We ran PBE+D3(BJ) on MoS₂Te₂W (P3m1) (+4.5% biaxial strain in the (0001) plane) and found that its lattice constant a is 3.468 Å, its lattice constant c is 12.59 Å, its density is 7.584 g/cm³, its mean distance to the nearest neighbour is 2.552 Å, its shortest distance from Te to its first shell of neighbours is 2.734 Å and its longest distance from Te to its first shell of neighbours is 2.739 Å.
We ran DFT-PBEsol on HfLa₂MnO₆ (P4/mmm) (at 1.5 GPa) and found that its lattice constant a is 3.988 Å, its lattice constant c is 7.868 Å, its density is 8.058 g/cm³, its mean distance to the nearest neighbour is 2.093 Å, its shortest distance from Hf to its first shell of neighbours is 1.994 Å and its longest distance from Hf to its first shell of neighbours is 2.034 Å.
When Hf9Mo3CrGa (P63/mmc) is calculated with DFT-PBE, the lattice constant a is 8.629 Å and the lattice constant c is 8.615 Å.
When Mo₂Se₃Te₅W₂ (Pm) (+1.5% biaxial strain in the (001) plane) is calculated with r2SCAN+D3(BJ), the lattice constant a is 6.233 Å, the lattice constant b is 3.471 Å, the lattice constant c is 13.54 Å, the density is 8.134 g/cm³, the mean distance to the nearest neighbour is 2.655 Å and the shortest distance from Mo to its first shell of neighbours is 2.533 Å.
When tetragonal C₂Sr is calculated with DFT-PBE, the lattice constant a is 4.128 Å, the lattice constant c is 6.813 Å, the density is 3.194 g/cm³ and the mean distance to the nearest neighbour is 1.767 Å. In experiments on C2Sr (I4/mmm), a = 4.114, c = 6.766 Å (diffraction) and the density is 3.2 g/cm³ (tetragonal).
We ran DFT-PBE on TiInN2 (C2/m) (+1% uniaxial strain along [010]) and found that its lattice constant a is 10.39 Å, its lattice constant b is 3.167 Å, its lattice constant c is 5.697 Å, its density is 6.840 g/cm³, its mean distance to the nearest neighbour is 2.156 Å and its shortest distance from In to its first shell of neighbours is 2.227 Å.
When Co₂HfO₅ (Cmcm) is calculated with PBE+U, the lattice constant a is 3.701 Å, the lattice constant b is 10.13 Å and the lattice constant c is 10.44 Å.
We ran DFT-PBEsol on ordered Zr₀.₅Ti₀.₅S₂ (I-4m2) (+2% biaxial strain in the (110) plane) and found that its lattice constant a is 4.942 Å, its lattice constant c is 10.61 Å, its density is 3.429 g/cm³, its mean distance to the nearest neighbour is 2.430 Å, its shortest distance from Zr to its first shell of neighbours is 2.486 Å and its longest distance from Zr to its first shell of neighbours is 2.529 Å.
We ran DFT-PBE on Mn₁₆Pd₇Sc₆ (Fm-3m) and found that its lattice constant a is 12.37 Å.
When CdO₃Zn₂ (Imm2) (+1.5% biaxial strain in the (100) plane) is calculated with DFT-PBE, the lattice constant a is 3.318 Å, the lattice constant b is 10.35 Å, the lattice constant c is 4.887 Å, the density is 5.763 g/cm³, the mean distance to the nearest neighbour is 2.050 Å and the shortest distance from Zn to its first shell of neighbours is 2.010 Å.
When CdZn5STe5 (P3m1) is calculated with DFT-PBEsol, the lattice constant a is 4.246 Å, the lattice constant c is 21.05 Å, the density is 5.606 g/cm³ and the mean distance to the nearest neighbour is 2.570 Å.
We ran DFT (LDA) on As₄Ba₃Sn₂ (P2₁/c) (+2.4% uniaxial strain along [001]) and found that its lattice constant a is 7.898 Å, its lattice constant b is 19.45 Å, its lattice constant c is 8.053 Å, its density is 5.500 g/cm³, its mean distance to the nearest neighbour is 2.829 Å and its shortest distance from Sn to its first shell of neighbours is 2.586 Å. In experiments on As4Ba3Sn2 (P21/c), a = 8.066, b = 19.861, c = 7.931 Å (X-ray diffraction, on the paper's own axes).
When CrNa₂O₈P₂ (Pba2) is calculated with PBE+U, the lattice constant a is 8.272 Å, the lattice constant b is 8.357 Å and the lattice constant c is 5.164 Å.
When K₂LiS₄V (Fddd) (-1% biaxial strain in the (001) plane) is calculated with DFT-PBEsol, the lattice constant a is 5.706 Å, the lattice constant b is 12.46 Å, the lattice constant c is 22.10 Å, the density is 2.234 g/cm³, the mean distance to the nearest neighbour is 2.451 Å and the shortest distance from V to its first shell of neighbours is 2.147 Å.
When O₈Si₃Zr (P-4m2) (-1.5% biaxial strain in the (001) plane) is calculated with DFT-PBEsol, the lattice constant a is 5.395 Å, the lattice constant c is 8.168 Å, the density is 2.120 g/cm³, the mean distance to the nearest neighbour is 1.641 Å, the shortest distance from O to its first shell of neighbours is 1.612 Å and the longest distance from O to its first shell of neighbours is 1.622 Å.
When CsCl-type RuSc (+3% biaxial strain in the (111) plane) is calculated with DFT-PBEsol, the lattice constant a is 3.202 Å, the density is 7.400 g/cm³, the mean distance to the nearest neighbour is 2.663 Å, the shortest distance from Sc to its first shell of neighbours is 2.663 Å, the longest distance from Sc to its first shell of neighbours is 2.809 Å and the strain normal to the (111) plane is -2.950 %. Experiment gives unstrained RuSc (B2, Pm-3m) a density of 7.4 g/cm³. Experiment gives unstrained RuSc (CsCl type, Pm-3m) a = 3.203 Å.